Calculated properties

[DFT-PBEsol] Mg2HfZrRh4 [P4/mmm], Ti substituting for Hf, 1 in 4: density of states within about 0.4 eV of the Fermi energy = 0.318 states/eV per atom
[HISS] K₂NaNbSe₄ [I-42m, #121], (001) face, 10.9-Å-thick slab: theoretical energy band gap = 2.57 eV
[PET-OMat-S (machine-learned potential)] Co₄Pt₄Ni [I4/mmm, #139]: E_f = -0.07 eV per atom
[DFT-PBEsol] Ni₃In [Pm-3m, #221], Sb substitutional on In (Sb_{In}), 1 of 8 replaced: a-axis length = 3.681 Å, average distance from the impurity site to the 12 nearest atoms = 2.588 Å, change in average atomic volume = -0.165 %
[r²SCAN+rVV10] Ag2PdO2 [C2/m], (110) surface, 8.5 Å film (remark: doubtful: it includes the strain energy of another functional's geometry): surface formation energy = 1.67 J/m^2
[hybrid DFT (HSE06)] ordered GaP₀.₈As₀.₂ [I-4m2, #119], (100) face, 5.8-Å-thick slab: theoretical energy band gap = 0.99 eV [lab value: bulk GaP0.8As0.2 (alloy, F-43m): band gap = 2.2 eV (300 K)]
[DFT (LDA)] La₂ScTe₂S₂ [I4/mmm, #139]: density of states within about 0.2 eV of the Fermi energy = 0.496 states/eV per atom
[optB86b-vdW] HfZr3Se6Te2 [P3m1], Sb substituting for Se (site 2 of 6), 1 in 24: density of states within about 0.4 eV of the Fermi energy = 0.235 states/eV per atom
[hybrid DFT (HSE06)] VMo2CrN4 [P-6m2], (11-20) surface, 4.1 Å film: theoretical energy band gap = 0.00 eV
[rMS-RPBEl] PdHgRh₂O₆ [Cmmm, #65], Cl substitutional on O (Cl_{O}) (2-fold site), 1 of 18 replaced (remark: doubtful: it includes the strain energy of another functional's geometry): substitutional energy = 1.53 eV
[hybrid DFT (HSE06)] Ba₃Ag₂Sn₂ [C2/m, #12], (010) face, 12.4-Å-thick slab: theoretical energy band gap = 0.00 eV
[DFT (r2SCAN)] Au3InSb2 [I4/mmm], (110) surface, 8.4 Å film: work function φ = 4.40 eV
[DD-PBE0] monoclinic zirconium dioxide [P2₁/c, #14], Ce substitutional on Zr (Ce_{Zr}), 1 of 8 replaced: theoretical largest energy gap near the Fermi level = 4.338 eV, theoretical E_LUMO − E_HOMO = 4.338 eV [lab value: undoped ZrO2 (P21/c): band gap = 5.3 eV]
[DFT (r2SCAN)] TiNb, (110) thin film, ≈14 Å thick, Nb → Ta substitution at the outermost Nb sites: work function φ = 4.67 eV
[hybrid DFT (HSE06)] Ag17Cu3 [P1], Cd substituting for Ag (site 13 of 17), 1 in 34: density of states within about 0.4 eV of the Fermi energy = 0.223 states/eV per atom
[PET-MAD-S 1.6 (machine-learned potential)] Sc₆IrAs₂ [P-62m, #189]: average volume per atom = 20.1 Å^3/atom
[DFT (r2SCAN)] Y₅RhAu₄ [P4/mmm, #123], (110) face, 7.5-Å-thick slab: surface formation energy = 1.09 J/m^2
[optB88-vdW] SrMg₈Zn₄ [C2/m, #12], neutral missing Mg atom (v_{Mg}) (12-fold site), 26-atom supercell, elemental reference states (remark: doubtful: it includes the strain energy of another functional's geometry): formation enthalpy = 0.80 eV
[PET-OMat-S (machine-learned potential)] CaMg₅AlGa [C2/c, #15]: E_f = -0.12 eV per atom
[optB88-vdW] 2H-molybdenum diselenide [P6₃/mmc, #194], Ge substitutional on Mo (Ge_{Mo}), 1 of 8 replaced (remark: doubtful: it includes the strain energy of another functional's geometry): substitutional energy = 4.20 eV
[DD-r²SCANH] cubic CsYbBr₃, Cl substitutional on Br (Cl_{Br}), 1 of 24 replaced (remark: 4f levels left out): theoretical largest energy gap near the Fermi level = 6.915 eV, theoretical E_LUMO − E_HOMO = 6.915 eV
[DFT-PBEsol] InGaSTe [Pm], neutral In vacancy (next to 1 In and 3 Te), 32-atom cell (remark: doubtful: the moment doesn't fit the electron count, so bands are partly filled on this k-mesh): net μ_spin per cell = 0.828 μ_B, maximum site-projected spin moment = 0.129 μ_B
[r²SCAN+rVV10] trirutile-type lithium hexafluorogermanate, (100) face, 9.2-Å-thick slab: VBM depth below vacuum = 8.25 eV
[DFT (r2SCAN)] NiCu₄Al₂ [Cm, #8], (010) face, 5.4-Å-thick slab (remark: doubtful): density of states within about 0.2 eV of the Fermi energy = 0.341 states/eV per atom
[DFT (r2SCAN)] Pb₆CdTe₇ [I4/mmm, #139]: a-axis length = 4.572 Å, length of lattice vector c = 45.42 Å
[DFT-PBEsol] Y3Ag2Al7 [R-3m]: C33 = 180.9 GPa, C44 = 59.98 GPa, Hill-averaged Poisson ratio = 0.228
[DFT-PBEsol] Co6GaAl5 [Cmmm] (remark: doubtful: the average over energy may be far from the value at the Fermi level itself, and can even change the other way): density of states within about 0.4 eV of the Fermi energy = 0.521 states/eV per atom
[DFT (LDA)] CaY₂AlO [P4/mmm, #123], neutral missing Ca atom (v_{Ca}), 30-atom supercell: density of states within about 0.4 eV of the Fermi energy = 0.416 states/eV per atom
[DFT-PBEsol] Pt₂B [Pnnm, #58], (010) face, 5.6-Å-thick slab (remark: doubtful): density of states within about 0.2 eV of the Fermi energy = 0.512 states/eV per atom
[PET-OMat-S (machine-learned potential)] Fe₁₃Co₂Pt [P4/mmm, #123]: E_f = -0.04 eV per atom
[PET-OMat-S (machine-learned potential)] Rh₃NiAl₆ [P3m1, #156]: bulk modulus K = 140 GPa
[HISS] P4N6O [Pnnm], (010) surface, 10.3 Å film: theoretical energy band gap = 4.40 eV